DFT results

According to PBE, Li4NbO4 (space group I4/m, no. 87) has an E_form of -2.1 eV per atom.
According to LCBOP (force field), lonsdaleite (C) (space group P63/mmc) (-2% biaxial strain in the (0001) plane) has a total energy per atom referenced to zero strain of 19.47 meV/atom and a mean in-plane stress (negative in compression) of -29.41 GPa.
According to rev-vdW-DF2, CuN2 (space group Cmcm, no. 63) (under an applied pressure of 20 GPa) has a V/N of 8 A^3/atom.
According to PBEsol, hexagonal close-packed Y has a V/N of 31 A^3/atom. Measurements on it find a volume of 33.01 Å³/atom (diffraction).
At the PET-MAD-S 1.6 (machine-learned potential) level, TiGeO4 (space group Cmmm, no. 65) (-2% biaxial strain parallel to (100)) shows a total energy per atom referenced to zero strain of 15.77 meV/atom and a mean in-plane stress (negative in compression) of -13.29 GPa.
At the PBE level, BaPbSr2Hf4O12 (space group I4/mmm) shows a CBM effective mass of 0.80 m0.
At the LDA level, ZrTaC2 (space group R-3m, no. 166) shows a density of electronic states g(E) within roughly 0.2 eV on either side of the Fermi level of 0.284 states/eV per atom and a Fermi-surface average of vF of 7.172 10⁵ m/s.
At the r2SCAN level, TaNbS5 (space group I4mm, no. 107) shows a density of electronic states g(E) within roughly 0.2 eV on either side of the Fermi level of 0.423 states/eV per atom.
According to rev-vdW-DF2, WMo2ReTe8 (space group Pmm2, no. 25) has an E_form of -0.1 eV per atom.
At the r2SCAN level, rocksalt CaSe (space group Fm-3m, no. 225) shows a crystallographic density Dx of 3.783 g/cm^3, an average nearest-neighbor distance of 2.967 Å, a lattice parameter a of 5.935 Å and a mean bond length between the Ca site and its 6 nearest neighbours of 2.967 Å. When CaSe (Fm-3m) is measured, the density is 3.8 g/cm³ (cubic, 298 K) and a = 5.912 Å (NaCl type).
According to r²SCAN+D3(BJ), In3Ga2AlN6 (space group Cm, no. 8) has a harmonic average of the effective mass of holes over crystal directions of 0.369 m0.
According to SevenNet-l3i5 (machine-learned potential), PbTiN2 (space group P-6m2) has an E_form of 0.0 eV per atom.
According to r2SCAN, a sheet of Bi2S3 has an IP of 6.6 eV.
At the PET-OMAD-S (machine-learned potential) level, CdGa2SnSb4 (space group Cm, no. 8) shows a V/N of 31 A^3/atom.
According to PBE+D3(BJ), cotunnite-type CaH2 (space group Pnma, no. 62) (-1.6% biaxial strain parallel to (010)) (remark: doubtful: the result may have an error that comes from the set-up or the analysis) has a CBM effective mass of 0.74 m0.
At the HSE06@PBE level, Sb2WO6 (space group Aea2, no. 41) shows a calculated electronic band gap of 2.2 eV. Experimentally, Sb2WO6 (P-1) has a band gap of 2.38 eV (nanostructure, UV-vis absorption edge of a suspension).